Formula, Space group, Case, Theory, Remark, Result, measured
SnPd₃, "P-6m2, hexagonal", "+2.4% biaxial strain in the (0001) plane, other dimensions held", DFT-LDA, -, average nearest-neighbor distance ⟨d_NN⟩ 2.708 Å; distance from palladium to the closest atom in its first coordination shell 2.688 Å; first-shell Pd bond distance (max.) 3.076 Å, -
beta-LiAl, Fd-3m, -, revPBE, -, average DOS within approximately ±0.2 eV of the Fermi level 0.184 states/eV per atom; average v_F 5.505 10⁵ m/s, -
SnCo₄Mn₂Sb, "R-3m, rhombohedral", -, DFT-LDA, doubtful, average DOS within approximately ±0.2 eV of the Fermi level 0.492 states/eV per atom; spin polarization ratio near the Fermi energy 1.14 %, -
InY₃N₄, "I4/mmm, tetragonal", -, PET-OMAD-S (machine-learned potential), -, elastic tensor component C44 99.64 GPa; ν_H 0.234; longitudinal sound speed in the polycrystalline material 6.683 km/s; polycrystalline transverse sound velocity 3.937 km/s; Debye temperature from elastic wave velocities 539.7 K, -
MgZn3Cd2O6, Cm, -1% biaxial strain in the (100) plane, PW91, -, hole eff. mass (directional harmonic avg.) 0.431 m_e; strain energy 1.137 meV/atom; mean biaxial stress (tension positive) -1.404 GPa, -
AlGa₃P₄, "P3m1, trigonal", +2% uniaxial strain along [0001], rSCAN, -, average electron effective mass 0.30 m_e, -
YNaF₄, "R-3m, rhombohedral", at 2.5 GPa, GGA-PBE, -, volume per atom 13.9 Å³/atom, -
TiNi3, Pm-3m, on the lattice of FeNi3, EAM (force field), without LO-TO splitting, highest optical phonon frequency at Γ 401 1/cm, -
InLi, "Fd-3m, cubic", -, MACE-MPA-0 (machine-learned potential), -, volume per atom 20.3 Å³/atom, volume 19.53 Å³/atom (diffraction)
NiPtIr₂Si₄, "Pm, monoclinic", -2% biaxial strain in the (001) plane, GGA-PBEsol, -, first-shell Si bond distance (max.) 2.735 Å; strain perpendicular to the (001) plane 1.870 %, -
Al₂NiW, "Fm-3m, cubic", -, r²SCAN, -, lowest ω_opt(Γ) (< 0 if imaginary) 168.0 1/cm, -
SnPb7S2Se6, Pm, -, LDA (VWN), doubtful: the gap is so narrow that the bands may be crossed or inverted, calculated band gap 0.10 eV, -